| Formula | Symmetry | Case | Functional | Volume per atom [Å3/atom] | experiment |
|---|---|---|---|---|---|
| Sn$_2$AuRh | Pmma, orthorhombic | - | DFT-r2SCAN | 21 | - |
| Mo$_2$V$_4$N$_7$ | P6$_3$mc, hexagonal | - | DFT-r2SCAN | 9 | - |
| HfRaTe$_3$ | Pnma, orthorhombic | - | r2SCAN+rVV10 | 35 | - |
| Rh$_2$HoP$_2$ | P4/nmm, tetragonal | - | DFT-r2SCAN | 16 | - |
| In$_2$Hf$_5$B$_8$ | P$\bar{6}$m2, hexagonal | - | DFT-r2SCAN | 13 | - |
| Ta$_3$Ti$_2$LiN$_6$ | P6$_3$/mcm, hexagonal | - | DFT-r2SCAN | 10 | - |
| LaPS$_4$ | I4$_1$/acd, tetragonal | - | DFT-r2SCAN | 25 | - |
| ZrGeSi | I41/amd | - | DFT-r2SCAN | 18 | - |
| ThRu2P2 | Pnma | - | DFT-r2SCAN | 16 | - |
| Rh$_3$RuNb$_4$Ge$_4$ | P$\bar{4}$3m, cubic | - | DFT-r2SCAN | 18 | - |
| Au$_{11}$Cu$_5$Pd$_4$ | C2/m, monoclinic | - | DFT-r2SCAN | 16 | - |
| ZnAu$_7$ | I4/mmm, tetragonal | - | DFT-r2SCAN | 17 | - |
| Al4BiSb3 | #31 | - | r2SCAN+rVV10 | 30 | - |
| CrCuO$_4$ | P$\bar{1}$, triclinic | - | r2SCAN+U+rVV10 | 14 | - |
| Ga$_6$Zn$_3$Ge$_2$SiAs$_3$P$_9$ | Cm, monoclinic | - | DFT-r2SCAN | 20 | - |
| SiO$_2$ | P2/m, monoclinic | - | r2SCAN+rVV10 | 15 | SiO2 (P3221): volume = 13.03 Å³/atom (diffraction) |
| RbH$_2$S$_3$ | P1, triclinic | - | r2SCAN+rVV10 | 24 | - |
| Ca$_4$Si$_3$B$_{18}$ | I$\bar{4}$m2, tetragonal | - | DFT-r2SCAN | 12 | - |
| SnCs$_4$Se$_4$ | P$\bar{4}$3n, cubic | non-spin-polarized | DFT-r2SCAN | 44 | - |
| Al$_8$Bi$_{22}$AgYO$_{48}$ | P1, triclinic | - | r2SCANh | 15 | - |
| Al$_2$GaBO$_6$ | Pnma, orthorhombic | - | DFT-HSE06 | 9 | - |
| HfGe$_2$ | Immm, orthorhombic | - | DFT-r2SCAN | 18 | HfGe2 (Cmcm): volume = 18.03 Å³/atom (diffraction) |
| Cd$_5$OHS$_4$Cl | P2$_1$/m, monoclinic | - | HSE06+D3 | 22 | - |
| Th$_2$CsTe$_3$ | P6$_3$/mmc, hexagonal | - | DFT-r2SCAN | 38 | - |
| Ir$_4$ThNa$_2$Si$_4$ | I4/mmm, tetragonal | - | DFT-r2SCAN | 18 | - |
| Ga$_2$Ca$_5$ | C2/c, monoclinic | - | DFT-r2SCAN | 33 | - |
| AgLa$_2$KTe$_4$ | P2$_1$/c, monoclinic | - | DFT-r2SCAN | 37 | - |
| CdCuLiGeS$_4$ | Pna2$_1$, orthorhombic | - | DFT-r2SCAN | 21 | - |
| RbGaTe2 | I-42d | - | DFT-PBEsol | 37 | - |
| Mo2Te3Se | P63/mmc | - | r2SCAN+rVV10 | 25 | - |
| AlGaTe$_3$ | Cc, monoclinic | - | r2SCAN+rVV10 | 32 | - |
| Bi$_2$Au$_5$Cu$_{17}$ | I4/mmm, tetragonal | - | DFT-r2SCAN | 15 | - |